DFT results

PBEsol predicts that tin antimonide (I-4m2) has an atomic volume of 27.7 A^3/atom. Experimentally, SnSb (Fm-3m) has a volume of 28.79 Å³/atom (diffraction). PBE gives L21 MnNi2In an atomic volume of 13.9 A^3/atom. Experiment gives it a volume of 13.96 Å³/atom (diffraction). PBEsol predicts that ordered SnSe1.25S0.75 (P1) has an atomic volume of 29.4 A^3/atom. PET-OMat-S (machine-learned potential) predicts that chalcopyrite copper gallium diselenide (I-42d) has an atomic volume of 22.6 A^3/atom. When CuGaSe2 (I-42d) is measured, the volume is 21.76 Å³/atom (293 K, diffraction). r2SCAN gives aluminum tantalate (Cmmm) an atomic volume of 10.3 A^3/atom. In experiments on AlTaO4 (C2/m), the volume is 11.73 Å³/atom (diffraction). SevenNet-0 (machine-learned potential) predicts that BaPbSn2O6 (I-42m) has an atomic volume of 14.4 A^3/atom. PBEsol predicts that gallium arsenide has an atomic volume of 23.0 A^3/atom. In the lab, GaAs (F-43m) shows a volume of 22.59 Å³/atom (diffraction). r2SCAN gives ordered Sn0.375Si0.5Ge0.125 (R3) an atomic volume of 23.3 A^3/atom. PBE+D3(BJ) predicts that LiC12 (P6/mmm) has an atomic volume of 8.5 A^3/atom. PBEsol predicts that GeSn2SiO8 (P2/m) has an atomic volume of 10.4 A^3/atom. MACE-MPA-0 (machine-learned potential) gives SrPbHfTiO6 (Pmmm) an atomic volume of 13.3 A^3/atom. PET-MAD-S 1.6 (machine-learned potential) predicts that SnGeSeTe (R3m) (remark: doubtful: it relaxed to a cell whose proportions differ from the given one's by over 8%) has an atomic volume of 28.5 A^3/atom. PBEsol gives ordered In0.5Ga0.5Sb (Cm) an atomic volume of 24.8 A^3/atom. PET-OMAD-S (machine-learned potential) gives WTeMoO9 (P3m1) an atomic volume of 14.0 A^3/atom. PBEsol predicts that HfZrGe2O8 (I-4) has an atomic volume of 10.4 A^3/atom. PBE predicts that D023 hafnium trialuminide (remark: doubtful: it relaxed to a cell whose proportions differ from the given one's by over 8%) has an atomic volume of 17.2 A^3/atom.